formula  symmetry  theory  remark  heat of formation [eV/atom]  experimental value
CdCaGe  P4/nmm  DFT (PBEsol)  -  -0.49  -
ordered TaAs0.4P0.6  P-6m2  DFT-LDA  -  -0.86  -
Mn2MgSe2Te  Imm2  PET-OMat-S (machine-learned potential)  not the ground state  -0.56  -
SnYLaSe  R3m  LAK  doubtful: it includes the strain energy of another functional's geometry  -1.36  -
SmNaO2  I41/amd  SevenNet-l3i5 (machine-learned potential)  -  -2.71  -
AlVC2  P3m1  RPA@r2SCAN  -  0.08  -
CdCsP  P4/nmm  TM  -  -0.38  -
AlTi2  P-62m  optPBE-vdW  -  -0.25  -
TiLi2K2Te4  C222  DFT-LDA  -  -0.95  -
Ba2FrF5  I4/mmm  DFT (PBEsol)  -  -3.43  -
PtNa2Se2  Cmc21  DFT (r2SCAN)  -  -0.97  -
Cs2Se2O5  P1  SevenNet-l3i5 (machine-learned potential)  -  -1.27  -
Mg3Cd3S5Te  P3m1  MACE-MPA-0 (machine-learned potential)  -  -0.97  -
Ta2ZnC  R3m  RPA@r2SCAN  -  -0.44  -
In2ZnLaAg  I4mm  r2SCAN+rVV10  -  -0.46  -
Lu2C3N6  R-3c  hybrid DFT (HSE06)  -  -0.84  -
AlGaBAs3  C2221  DFT (r2SCAN)  -  -0.29  -
Zn3S2Se  Imm2  DFT (PBEsol)  -  -0.77  -
ZnTe  P63mc  DFT (r2SCAN)  -  -0.56  ZnTe (F-43m): formation enthalpy = -119 kJ/mol (at 298 K)
CsCl-type GaRh  -  PET-OMat-S (machine-learned potential)  -  -0.66  formation enthalpy = -146.4 kJ/mol (powder, high-temperature direct synthesis calorimetry)
Al3In3As4Sb2  Cm  MS2  doubtful: it includes the strain energy of another functional's geometry  -0.29  -
Au2K2SeS3  Amm2  SevenNet-0 (machine-learned potential)  -  -0.59  -
Zn6CdTe7  R3m  DFT (r2SCAN)  -  -0.55  -
InY3N  Pm-3m  DFT (PBEsol)  -  -1.12  -
ScLiS2  P3m1  DFT (r2SCAN)  -  -2.02  -
Ag2In2Se3S  Pm  LAK  doubtful: it includes the strain energy of another functional's geometry  -0.56  -
ZnZr2Si  P4/mmm  hybrid DFT (HSE06)  doubtful: it includes the strain energy of another functional's geometry  -0.38  -
HfNbPd  P4/nmm  hybrid DFT (HSE06)  -  -0.51  -
Pb3ZnSe2Te2  Amm2  r2SCAN+rVV10  -  -0.51  -
potassium tantalum oxide  Cmmm  DFT-LDA  doubtful: it includes the strain energy of another functional's geometry  -3.01  KTaO3 (perovskite, Pm-3m): formation enthalpy = -1408 kJ/mol (powder, calorimetry)
Ni4Mg2As3P  Amm2  PET-OMat-S (machine-learned potential)  -  -0.35  -
In4Ga3As7  R3m  DFT (PBEsol)  -  -0.22  -